crystal  symmetry  system  experimental value  theory  remark  result
Hf₂Ge₂PI  P4mm  -  -  PET-OMat-S (machine-learned potential)  without LO-TO splitting  highest zone-center phonon frequency 221 cm-1
Pb₂NbZrO₆ (lead niobium zirconium oxide)  P4/mmm  -  -  DFT-PBE  -  volume 14.2 Å³/atom
HfCo₂Si (hafnium cobalt silicide)  P4/mmm  uniaxially strained by -1% along [110]  -  rev-vdW-DF2  -  density of states within about 0.2 eV of the Fermi level 0.657 states/eV per atom
w-BN  -  -  BN (hexagonal (h-BN), P63/mmc): smallest direct gap = 6.4 eV (film, 300 K, photocurrent spectroscopy)  non-SCC DFTB+LJ (tight binding)  -  theoretical smallest direct gap 9.357 eV
BaSrPbSnO₆  P3m1  -  -  DFT-PBE  -  density 5.585 g/cm³; mean distance to the nearest neighbour 2.213 Å; lattice constant a 6.209 Å; lattice constant c 5.760 Å; mean distance from the Pb site to its 6 nearest neighbours 2.217 Å
Hf₂CN  P4/mmm  -  -  rev-vdW-DF2  -  density of states within about 0.2 eV of the Fermi level 0.222 states/eV per atom; mean Fermi velocity 8.934 10⁵ m/s
Co-Fe-Al compound Co₂FeAl  P4/mmm  -  Co2FeAl (Fm-3m): saturation moment per atom = 1.32 μB (low temperature compared to Tc, SQUID magnetometry)  DFT-PBE  -  net magnetic moment 1.27 μB/atom
W₂Mo₂S₇Se  P3m1  -  -  GFN1-xTB (tight binding)  -  volume 17.5 Å³/atom
MnSb₂Se₄  C2/m  moments aligned ferromagnetically  -  optB88-vdW  doubtful: it includes the strain energy of another functional's geometry  formation energy -0.31 eV/atom
ZrTa₃Si₄ (zirconium tantalum silicide)  Pm  P = 2 GPa  -  DFT (LDA)  -  theoretical band gap 0.00 eV
WTiS₃Se  -  2D sheet  -  HSE03  doubtful: this k-mesh is coarse for a metal  work function 6.31 eV
Ba₂ZrTiO₆ (barium zirconium titanium oxide)  P4/mmm  P = 8 GPa  -  MACE-MPA-0 (machine-learned potential)  -  volume 13.7 Å³/atom
LaTiO₂S  P4/mmm  -  -  DFT-PBE  -  theoretical band gap 0.00 eV
AuInCl4  C2/m  at 2 GPa  -  PET-OMat-S+D3(BJ) (machine-learned potential)  -  volume 23.5 Å³/atom
Ba₂SnTiO₆ (barium tin titanium oxide)  Fm3̄m  (001)-plane biaxial strain: +1%  -  rigid-ion Morse (force field)  without LO-TO splitting  highest zone-center phonon frequency 786 cm-1
SnH₄ (tin hydride)  Cmcm  -  -  DFT (LDA)  -  density of states within about 0.2 eV of the Fermi level 0.135 states/eV per atom
1T-RhTe2  P-3m1  -  RhTe2 (Pa-3): volume = 22.27 Å³/atom (diffraction)  DFT-PBE  -  volume 26.2 Å³/atom
beta-Ga₂O₃  -  sheared by +3.38% between the [001] and [010] axes  -  DFT-PBEsol  -  energy relative to the unstrained cell 1.705 meV/atom; shear stress 1.524 GPa
PbAl2ZrO6  R32  -  -  DFT-PBEsol  -  theoretical smallest direct gap 2.808 eV
BaGa₂ZrO₆ (barium gallium zirconium oxide)  P4/mmm  -  -  DFT-PBEsol  -  formation energy -2.30 eV/atom
NaCsSe (sodium cesium selenide)  P4/nmm  -  -  revPBE  -  formation energy -0.94 eV/atom
ordered Ge₀.₅Si₀.₅O₂  C2  (001)-plane biaxial strain: -0.8%  -  SevenNet-l3i5 (machine-learned potential)  -  volume 16.0 Å³/atom
ZrTaW4N6  P3m1  +1% biaxial strain in the (0001) plane  -  DFT-PBEsol  -  density of states within about 0.4 eV of the Fermi level 0.439 states/eV per atom; mean in-plane stress, positive in tension 6.089 GPa
Sb2Se2Te  R-3m  -  -  GW (G0W0 from PBE)  -  theoretical band gap 0.31 eV
MnCl₃ (manganese chloride)  -  2D sheet  -  DFT-PBE  -  work function 6.48 eV
ordered Cd₀.₂Mg₀.₈O  I4̄m2  -  -  B3LYP  -  theoretical band gap 3.77 eV
Ti  R3̄m  -  Ti (P63/mmc): volume = 17.66 Å³/atom (diffraction)  GFN1-xTB (tight binding)  -  volume 18.3 Å³/atom
LuInGa₂O₆ (lutetium indium gallium oxide)  R3  -  -  MACE-MPA-0 (machine-learned potential)  -  shear modulus (Hill average) 68.64 GPa; Young's modulus (Hill average) 181.7 GPa; elastic constant C11 286.2 GPa; elastic constant C12 143.9 GPa; elastic constant C13 107.6 GPa; elastic constant C33 264.5 GPa
wurtzite MgO  P6₃mc  sheared by +1.12% between the [11̄00] and [112̄0] axes  unstrained MgO (rocksalt, Fm-3m): highest zone-centre phonon = 396.5 cm⁻¹ (single crystal, 295 K, infrared reflectance)  PET-OMAD-S (machine-learned potential)  without LO-TO splitting  highest zone-center phonon frequency 524 cm-1
MnCrGe2  Fm-3m  -  -  DFT-PBE  -  volume 13.3 Å³/atom
KInTe₂ (potassium indium telluride)  I4/mcm  -  volume = 33.78 Å³/atom (296 K, diffraction)  DFT-PBEsol  -  volume 33.3 Å³/atom
Bi₂S₃ (bismuth sulfide)  -  2D sheet, +2% in-plane biaxial strain  -  DFT-PBEsol  -  mean electron effective mass 0.20 m_e